B1 sodium chloride, at 2 GPa by r2SCAN => melting temperature 1405 K; vs expt.: NaCl (NaCl type, Fm-3m) at ambient pressure: melting point 1074 K
rock-salt KCl in Fm-3m, at 4 GPa by r2SCAN => melting temperature 1334 K; vs expt.: KCl (sylvite, Fm-3m) at ambient pressure: melting point 776 °C
rock-salt BaTe in Fm-3m by PBEsol => melting temperature 1965 K; vs expt.: melting point 1527 °C
rhombohedral antimony in R-3m, #166, at 2 GPa by PBEsol => melting temperature 744.6 K; vs expt.: Sb (rhombohedral, R-3m) at ambient pressure: melting point 904 K
cubic cesium calcium bromide, at 1.5 GPa by r2SCAN => melting temperature 1333 K; vs expt.: CsCaBr3 (Pm-3m) at ambient pressure: melting point 1096 K (differential thermal analysis)
CsCl-type CsI in Pm-3m, at 8 GPa by r2SCAN => melting temperature 2513 K; vs expt.: CsI (simple cubic, Pm-3m) at ambient pressure: melting point 621 °C, or 894 K
wurtzite zinc selenide in P63mc, #186 by r2SCAN => melting temperature 1673 K; vs expt.: melting point 1515 °C (hexagonal)
rock-salt PbTe in Fm-3m, at 1 GPa by PBEsol => melting temperature 1190 K; vs expt.: PbTe (altaite, Fm-3m) at ambient pressure: melting point 917 °C
rock-salt LiBr in Fm-3m, at 3 GPa by r2SCAN => melting temperature 1259 K; vs expt.: LiBr (Fm-3m) at ambient pressure: melting point 823 K (evaluated literature value)
clausthalite (lead selenide), at 2 GPa by r2SCAN => melting temperature 1532 K; vs expt.: PbSe (rock salt, Fm-3m) at ambient pressure: melting point 1078 °C
β-mercury sulfide by r2SCAN => melting temperature 787.7 K; vs expt.: melting point 1098 K (black)
rock-salt CaO in Fm-3m by r2SCAN => melting temperature 2953 K; vs expt.: melting point 2910 °C (approximate)
rock-salt rubidium chloride by r2SCAN => melting temperature 907.8 K; vs expt.: melting point 715 °C
InKTe2 in I4/mcm, #140 by r2SCAN => melting temperature 880.8 K
matlockite-type BaFI in P4/nmm by r2SCAN => melting temperature 1001 K
beta-AgLi in Pm-3m, #221 by PBEsol => melting temperature 628.8 K, VRH Poisson's ratio 0.364